Computed values

PET-OMat-S (machine-learned potential) run on monoclinic Ga3PAsSb in Cm finished: Debye temperature from elastic constants = 313.9 K
optB88-vdW run on hexagonal Ag2Mg in P6_3/mmc finished: DOS near E_F (about ±0.4 eV) = 0.370 states/eV per atom, total-energy difference E − E_C2/m = 55.24 meV atom⁻¹
PBE run on Co6TiSiGe5 in P6mm, +0.75% uniaxial strain along [0001] finished: magnetization M = 0.04 μB/atom
HSE06+D3(BJ) run on zinc-blende aluminum phosphide in F-43m, same cell size and shape as GaP finished: computed band gap = 2.28 eV [experiment: unstrained AlP (zincblende, F-43m): band gap 2.43 eV (300 K, indirect)]
HSE06 run on rhombohedral Al4C3 in R-3m, -1.5% biaxial strain in the (0001) plane finished: computed band gap = 2.13 eV [experiment: unstrained Al4C3 (R-3m): band gap 2.3 eV (single crystal, optical absorption)]
LDA run on cubic YCs3Br6 in Fm-3m, at p = 1.5 GPa (remark: doubtful) finished: directional harmonic mean hole mass ⟨1/m_h*⟩⁻¹ = 2.012 m_0
HSE06@PBE run on trigonal Ga3InAl2As6 in P31m finished: computed E_g (direct) = 1.160 eV
PBE+U run on monoclinic MnRb5Cs3O6 in Cc finished: cell length a = 12.75 angstrom, unit-cell parameter b = 7.241 angstrom, unit-cell parameter c = 17.64 angstrom, β angle of the conventional unit cell = 90.90 °
PET-OMat-S (machine-learned potential) run on trigonal Ag3Cs5 in P3m1 finished: V/N = 68.5 Å³ per atom
PBEsol run on trigonal ordered In0.5Sc0.5N in P3m1 finished: G_H = 47.06 GPa, isotropic Young's modulus in the Voigt–Reuss–Hill (VRH) scheme = 126.9 GPa, elastic modulus C11 = 224.9 GPa, elastic modulus C12 = 124.2 GPa, elastic modulus C13 = 106.6 GPa
GFN1-xTB (tight binding) run on hexagonal W3NbS8 in P-6m2 finished: elastic modulus C33 = 85.49 GPa, elastic modulus C44 = 6.45 GPa
PBEsol+D3(BJ) run on Bi2Se3 (bismuth(III) selenide), atomically thin sheet finished: E_vac − E_CBM = 4.97 eV
PBE0@PBE run on ZrHf3O8 in Cmmm, +5.4% shear strain between [001] and [100] finished: computed band gap = 6.31 eV
LDA run on trigonal Mg6Cd2S5Se3 in P3m1 finished: computed band gap = 1.21 eV
PBE+D3(BJ) run on PdBr2 in C2/c, +1.2% shear strain between [001] and [010] finished: directional harmonic mean hole mass ⟨1/m_h*⟩⁻¹ = 1.626 m_0, E_strained − E_unstrained = 0.053 meV atom⁻¹, shear stress component = 0.053 GPa
LDA run on rhombohedral NiBr2 (nickel(II) bromide) in R-3m, +2.4% biaxial strain parallel to (0001), zero out-of-plane strain finished: magnetization M = 0.67 μB/atom
PBE run on cubic NbTaK2Se6 in Fm-3m, at p = 4 GPa finished: computed band gap = 0.00 eV
r2SCAN run on Zr4C3N in Pm-3m finished: ΔH_f = -1.34 eV/atom
PET-OMat-S (machine-learned potential) run on wurtzite gallium nitride, (0001) plane strained biaxially by +0.75% (remark: without LO-TO splitting) finished: top zone-centre optical mode = 664 cm-1 [experiment: unstrained GaN (P63mc): highest zone-centre phonon 692 cm⁻¹ (300 K, inelastic x-ray scattering)]
CHGNet 0.3.0 (machine-learned potential) run on rhombohedral MoTa4C5 in R-3m, (10-10) plane strained biaxially by +1.5% finished: V/N = 11.2 Å³ per atom
PET-OMAD-S (machine-learned potential) run on hexagonal WHfN2 in P-6m2 finished: V/N = 10.6 Å³ per atom
PBEsol run on BiSbSeTe2, atomically thin sheet, uniaxially strained by +3% along a shortest lattice vector, transverse dimensions unchanged finished: E_vac − E_CBM = 4.74 eV
HSE06 run on orthorhombic ZrPbS3 in Pnma finished: computed E_g (direct) = 2.159 eV
r2SCAN run on ordered InTe0.5Se0.5, atomically thin sheet, +1.5% equibiaxial in-plane strain finished: average nearest-neighbor distance ⟨d_NN⟩ = 2.762 angstrom, out-of-plane distance between the outermost atoms = 5.354 angstrom, min. Se–1NN distance = 2.708 angstrom, longest center-to-vertex distance in the Se coordination polyhedron = 2.708 angstrom
PBE0@PBE run on tetragonal ordered Sn0.5Si0.5S2 in I-4 finished: computed E_g (direct) = 4.014 eV
optB88-vdW run on cubic perovskite KTO (remark: doubtful) finished: directional harmonic mean hole mass ⟨1/m_h*⟩⁻¹ = 1.530 m_0
PBEsol run on rhombohedral Bi2SnMg in R3m finished: D_calc = 7.594 g/cm3, average nearest-neighbor distance ⟨d_NN⟩ = 3.062 angstrom, cell length a = 4.610 angstrom, unit-cell parameter c = 20.00 angstrom, mean bond length between the Mg site and its 4 nearest neighbours = 3.063 angstrom
r2SCAN run on monoclinic NiCo2Cs3F9 in Cm finished: maximum spin magnetic moment on a single atom = 2.740 Bohr magnetons
r2SCAN run on hexagonal Zn9Co2K in P6/mmm, at p = 9 GPa finished: DOS near E_F (about ±0.4 eV) = 0.613 states/eV per atom
MS2 run on rhombohedral antimony in R-3m (remark: doubtful) finished: DOS near E_F (about ±0.2 eV) = 0.112 states/eV per atom
r2SCAN run on orthorhombic TiNa4P2O9 in Cmme, ε_[001] = +2%, uniaxial finished: E_strained − E_unstrained = 1.343 meV atom⁻¹, stress along the uniaxial loading direction (positive for tension) = 1.677 GPa
PBE run on wolframite nickel tungstate, (100) plane strained biaxially by -3% finished: maximum spin magnetic moment on a single atom = 1.539 Bohr magnetons [experiment: unstrained NiWO4 (P2/c): ordered moment 2.25 μB (single crystal, for Ni, single-crystal neutron diffraction)]